Q: What does PBE give for Sr2Tl2NP in Pmmm?
A: The electronic DOS in a window of about ±0.2 eV centered on the Fermi energy is 0.468 states/eV per atom.

Q: What does PBE give for B2 RuAl in Pm-3m (-1.2% uniaxial strain along [110])?
A: The electronic DOS in a window of about ±0.2 eV centered on the Fermi energy is 0.798 states/eV per atom, the mean Fermi velocity ⟨v_F⟩ is 5.510 10⁵ m/s, the strain-induced change in total energy is 1.783 meV/atom and the σ (uniaxial, tension positive) is -3.547 GPa.

Q: What does rev-vdW-DF2 give for TaSnTe4 in P2/m?
A: The electronic DOS in a window of about ±0.2 eV centered on the Fermi energy is 0.468 states/eV per atom, the shear modulus (VRH average) is 15.20 GPa and the VRH-averaged elastic modulus E is 38.92 GPa.

Task: estimate the PBE result for ZrNb3 in Cmmm (-2.4% isotropic strain within the (001) plane).
Answer: electronic DOS in a window of about ±0.2 eV centered on the Fermi energy 1.536 states/eV per atom and mean Fermi velocity ⟨v_F⟩ 3.588 10⁵ m/s

Q: What does r2SCAN+rVV10 give for HfTiGe2 in Cmmm (-1.5% [010] uniaxial strain)?
A: The electronic DOS in a window of about ±0.2 eV centered on the Fermi energy is 0.427 states/eV per atom.

Task: estimate the r2SCAN result for a sheet of WNbS3Se (+1.5% uniaxial strain in its plane, at right angles to a shortest lattice vector, other dimensions held).
Answer: electronic DOS in a window of about ±0.2 eV centered on the Fermi energy 0.463 states/eV per atom

Task: estimate the LDA result for AsTe in Fm-3m (under biaxial strain of +1% in the (111) plane, other dimensions fixed) (remark: doubtful).
Answer: electronic DOS in a window of about ±0.2 eV centered on the Fermi energy 0.543 states/eV per atom and mean Fermi velocity ⟨v_F⟩ 14.69 10⁵ m/s

Q: What does PBE give for rock-salt EuO (-0.5% [111] uniaxial strain) (remark: doubtful)?
A: The electronic DOS in a window of about ±0.2 eV centered on the Fermi energy is 0.723 states/eV per atom and the electron spin polarization in an energy window around E_F is 83.58 %.

Task: estimate the PBEsol result for Mg2Sn2As3 in R3m.
Answer: electronic DOS in a window of about ±0.2 eV centered on the Fermi energy 0.316 states/eV per atom

Task: estimate the PW91 result for YNi2Si2 in I4/mmm (P = 6 GPa).
Answer: electronic DOS in a window of about ±0.2 eV centered on the Fermi energy 0.611 states/eV per atom

Task: estimate the PBE result for Cu4PdNiSn2 in Pmm2 (-1% isotropic strain within the (001) plane).
Answer: electronic DOS in a window of about ±0.2 eV centered on the Fermi energy 0.385 states/eV per atom

Q: What does PBE give for As2PI in R-3m (P = 4.5 GPa)?
A: The electronic DOS in a window of about ±0.2 eV centered on the Fermi energy is 0.494 states/eV per atom and the mean Fermi velocity ⟨v_F⟩ is 8.534 10⁵ m/s.

Task: estimate the LAK result for SrPbRu2O6 in P4/mmm (remark: doubtful).
Answer: electronic DOS in a window of about ±0.2 eV centered on the Fermi energy 0.256 states/eV per atom

Task: estimate the LDA result for B2 RhAl in Pm-3m (at 5 GPa).
Answer: electronic DOS in a window of about ±0.2 eV centered on the Fermi energy 0.246 states/eV per atom and mean Fermi velocity ⟨v_F⟩ 6.032 10⁵ m/s

Q: What does PBE give for NiAs-type VP in P63/mmc?
A: The electronic DOS in a window of about ±0.2 eV centered on the Fermi energy is 0.594 states/eV per atom and the mean Fermi velocity ⟨v_F⟩ is 2.613 10⁵ m/s.

Q: What does LDA (VWN) give for Heusler MnPd2Sb (+0.8% [001] uniaxial strain)?
A: The electronic DOS in a window of about ±0.2 eV centered on the Fermi energy is 0.455 states/eV per atom, the mean Fermi velocity ⟨v_F⟩ is 5.186 10⁵ m/s, the electron spin polarization in an energy window around E_F is -17.08 % and the highest spin moment of any atom is 3.886 μB.
As measured, unstrained MnPd2Sb (Fm-3m) has an ordered moment of 4.4 μB (for Mn, magnetic and neutron diffraction study).

Task: estimate the PBE+SOC result for Mn3Ir in P63/mmc (-0.75% [1-100] uniaxial strain).
Answer: electronic DOS in a window of about ±0.2 eV centered on the Fermi energy 1.096 states/eV per atom

Task: estimate the PBE result for InGa3N3Sb in Pmm2 (+0.8% [100] uniaxial strain).
Answer: electronic DOS in a window of about ±0.2 eV centered on the Fermi energy 0.135 states/eV per atom, strain-induced change in total energy 0.328 meV/atom and σ (uniaxial, tension positive) 0.857 GPa

Q: What does WC give for GdN in Fm-3m (P = 4 GPa)?
A: The electronic DOS in a window of about ±0.2 eV centered on the Fermi energy is 0.069 states/eV per atom, the electron spin polarization in an energy window around E_F is 61.52 % and the highest spin moment of any atom is 6.949 μB.
In the lab, GdN (Fm-3m) shows an ordered moment of 7 μB (film, 79.4 nm, for Gd, SQUID saturation magnetisation).

Task: estimate the PBEsol result for CeMg in Pm-3m (+2.4% [001] uniaxial strain) (remark: doubtful).
Answer: electronic DOS in a window of about ±0.2 eV centered on the Fermi energy 3.895 states/eV per atom

Q: What does PBE give for TiTaSiGe in Pmmm?
A: The electronic DOS in a window of about ±0.2 eV centered on the Fermi energy is 0.542 states/eV per atom.

Q: What does PBE give for Pd2GeSi in Pmn21 (-0.75% isotropic strain within the (001) plane)?
A: The electronic DOS in a window of about ±0.2 eV centered on the Fermi energy is 0.265 states/eV per atom, the strain-induced change in total energy is 1.014 meV/atom and the average in-plane stress (tensile positive) is -1.330 GPa.

Q: What does PBEsol give for HfTaC2 in P4/mmm?
A: The electronic DOS in a window of about ±0.2 eV centered on the Fermi energy is 0.267 states/eV per atom, the mean Fermi velocity ⟨v_F⟩ is 8.006 10⁵ m/s, the shear modulus (VRH average) is 216.0 GPa, the VRH-averaged elastic modulus E is 522.8 GPa, the single-crystal elastic constant C11 is 570.6 GPa and the single-crystal elastic constant C12 is 202.9 GPa.
In experiments on HfTaC2 (alloy, Fm-3m), the Young's modulus is 549 GPa (95.7% dense).

Task: estimate the r2SCAN result for CoFe in Cmmm.
Answer: electronic DOS in a window of about ±0.2 eV centered on the Fermi energy 0.510 states/eV per atom, mean Fermi velocity ⟨v_F⟩ 5.620 10⁵ m/s, electron spin polarization in an energy window around E_F -48.28 % and highest spin moment of any atom 2.766 μB
Measurements on CoFe (CuZn type, Pm-3m) find an ordered moment of 3 μB (for Fe, ordered state).

Task: estimate the PW91 result for LuRhCo in Imma.
Answer: electronic DOS in a window of about ±0.2 eV centered on the Fermi energy 1.030 states/eV per atom, electron spin polarization in an energy window around E_F -19.76 % and highest spin moment of any atom 0.669 μB

Q: What does r2SCAN give for CoAl in Pm-3m (constrained to the RuAl lattice)?
A: The electronic DOS in a window of about ±0.2 eV centered on the Fermi energy is 0.571 states/eV per atom, the mean Fermi velocity ⟨v_F⟩ is 4.199 10⁵ m/s, the shear modulus (VRH average) is 57.34 GPa, the VRH-averaged elastic modulus E is 130.0 GPa, the single-crystal elastic constant C11 is 95.33 GPa and the single-crystal elastic constant C12 is 41.15 GPa.
In experiments on unstrained CoAl (B2, Pm-3m), the Young's modulus is 300 GPa (250 K).

Q: What does r2SCAN give for W2PtSi3 in Cm?
A: The electronic DOS in a window of about ±0.2 eV centered on the Fermi energy is 0.429 states/eV per atom.

Task: estimate the r2SCAN result for WTiGe2Si2 in P4mm.
Answer: electronic DOS in a window of about ±0.2 eV centered on the Fermi energy 0.316 states/eV per atom

Task: estimate the PBE+D3(BJ) result for NbPtS4 in P2/m (constrained to the NbPtSe4 lattice).
Answer: electronic DOS in a window of about ±0.2 eV centered on the Fermi energy 0.579 states/eV per atom

Q: What does PBE+D2 give for RuCoPdNi in Pmmm?
A: The electronic DOS in a window of about ±0.2 eV centered on the Fermi energy is 1.248 states/eV per atom, the mean Fermi velocity ⟨v_F⟩ is 2.707 10⁵ m/s, the electron spin polarization in an energy window around E_F is -21.74 % and the highest spin moment of any atom is 1.939 μB.

Task: estimate the optB88-vdW result for RbYAl8 in C2/m (remark: doubtful).
Answer: electronic DOS in a window of about ±0.2 eV centered on the Fermi energy 0.255 states/eV per atom

Q: What does r2SCAN give for AuAgTl6 in R-3m (remark: doubtful)?
A: The electronic DOS in a window of about ±0.2 eV centered on the Fermi energy is 0.435 states/eV per atom.